Q: What does r²SCAN, with HSE06's ε∞ give for V3PaO6 [R3, no. 146]?
A: The maximum thickness-extensional electromechanical coupling k_t² is 1.1 %, the maximum longitudinal piezoelectric voltage coefficient is 32.1 mV m/N, the largest ratio of the squared effective piezoelectric coefficient e31,f to the absolute permittivity is 5.1 GPa and the largest squared coupling factor of the thickness-shear mode is 2.7 %.

Task: estimate the phonons alone in r²SCAN, at 300 K result for Sc4As3Se [Cmmm].
Answer: electronic mean free path ℓ at T = 300 K calculated with r²SCAN 14.3 nm

Task: estimate the r2SCAN result for Pr4SiSe3 [I4/mmm].
Answer: phonon-limited resistivity at 300 K along the most conductive direction (r2SCAN, with any spin-orbit correction) 23.65 μΩ cm

Task: estimate the r2SCAN result for ZnCu2SiTe4 [I-4, no. 82] (temperature: 300).
Answer: largest principal value of the r2SCAN BTE lattice thermal conductivity tensor at 300 K 7.78 W/m·K, κL (avg., isotopically pure, 300 K, r2SCAN-BTE) 7.95 W/m·K, 4-phonon to total scattering rate ratio τ_4ph⁻¹/τ_tot⁻¹ for heat-carrying modes at 300 K (r2SCAN) 13.6 %, Λ at κ_cum/κL = 0.5 (r2SCAN phonon BTE, 300 K) 127.2 nm, κ_lat along the a axis at 300 K from the phonon Boltzmann equation in r2SCAN 7.78 W/m·K and lattice thermal cond. κ_latt ∥ b (T = 300 K, r2SCAN, Boltzmann eq.) 7.78 W/m·K

Task: estimate the perturbation theory (r²SCAN) result for YKTe2 [R-3m, no. 166].
Answer: high-frequency dielectric constant used as input to AMSET 5.9

Q: What does r²SCAN+U+rVV10 give for Ti3GeO8 [C222, no. 21]?
A: The phonon thermal conductivity κph in the direction where it is highest, from the Boltzmann equation with r2SCAN+U at 300 K is 14.85 W/m·K and the vdW-corrected r²SCAN+U gain in phonon thermal conductivity at 300 K with all elements monoisotopic is 0.71 %.

Task: estimate the r2SCAN result for ZnCu3Mg2 [P6_3/mmc, no. 194].
Answer: volumetric mass density 5.86 g/cc, ΔE vs. competing phases -3 meV per atom, cohesive energy 2.94 eV per atom and DOS at the Fermi level 0.34 per eV per atom

In experiments on SiAs2 (Pa-3), the volume is 18.21 Å³/atom (diffraction).
Task: estimate the optB86b-vdW result for orthorhombic silicon diarsenide.
Answer: V/N 23.0 Å³/atom

Q: What does r2SCAN give for In3Pd4Ca2 [Cmce, no. 64]?
A: The net magnetization is 0.00 μ_B/atom.

Task: estimate the HSE06 result for TiBi2O5 [Cmc2_1, no. 36] (temperature: 300).
Answer: HSE06 κph(300 K) along the crystallographic c axis from the Peierls–Boltzmann equation 1.89 W/m·K

Task: estimate the r2SCAN result for the (001) Fe2HoSi2 surface [I4/mmm, no. 139].
Answer: E_vac − EF 2.61 eV

Q: What does Kwant, on bands from HSE06 with spin-orbit coupling give for hexagonal gallium(II) telluride (donors: 10, acceptors: 10, bias: 0.8) (remark: or less, for an indirect gap, without phonons)?
A: The peak tunnelling current density under forward bias is -6 log₁₀ of A/cm².

Task: estimate the r2SCAN result for Zr5N6 [C2/m, no. 12].
Answer: volumetric mass density 6.33 g/cc, ΔE vs. competing phases 28 meV per atom, cohesive energy 7.03 eV per atom and DOS at the Fermi level 0.25 per eV per atom

Q: What does rev-vdW-DF2 give for AgPtPd2 [Pmmm, no. 47]?
A: The net magnetization is 0.00 μ_B/atom.

Task: estimate the r²SCAN, harmonic result for RhLuO3 perovskite.
Answer: lowest Γ-point optical phonon frequency (r2SCAN, negative if imaginary) 12 cm^-1, highest optical phonon frequency at the Gamma point calculated with r2SCAN without LO/TO splitting 617 cm^-1, softest cell-doubling zone-boundary phonon in r2SCAN (imaginary frequencies given as negative) 33 cm^-1, softest unstable phonon frequency calculated with the r2SCAN functional (negative, or 0 if there is none) 0 cm^-1, max. phonon freq. (r2SCAN) 670 cm^-1 and r2SCAN phonon frequency averaged over all modes 347 cm^-1

Q: What does r2SCAN give for potassium silicide [I4_1/acd, no. 142]?
A: The largest principal value of the r2SCAN BTE lattice thermal conductivity tensor at 300 K is 0.69 W/m·K.

Task: estimate the r2SCAN result for the (013) GaFeMn surface [Pnma, no. 62].
Answer: surface energy 1.82 J m⁻²

Q: What does r2SCAN give for Ti4Li2O9 [P-3c1, no. 165]?
A: The enthalpy of formation is -3.14 eV per atom.

Q: What does r2SCAN give for the (10-1) surface of Pt3Si4 [C2/m]?
A: The surface energy is 1.17 J m⁻².

Task: estimate the PBEsol result for NiSc4Ge8 [Pmm2, no. 25].
Answer: V/N 17.3 Å³/atom

Q: What does r2SCAN give for PdBiS [P2_13, no. 198]?
A: The lowest Γ-point optical vibrational wavenumber is 58 cm^-1 and the frequency of the highest optical mode at q = 0 neglecting LO–TO splitting is 255 cm^-1.

Task: estimate the r2SCAN result for Cu2CdGeSeS3 [Cm].
Answer: volumetric mass density 4.93 g/cc, ΔE vs. competing phases 13 meV per atom and cohesive energy 3.50 eV per atom

Task: estimate the r2SCAN result for CuHf4N2 [Cmcm, no. 63].
Answer: bulk modulus 201 GPa

Q: What does HSE06 give for ordered Sr0.5Ca0.5O2 [C2, no. 5]?
A: The calculated VBM–CBM gap is 5.08 eV.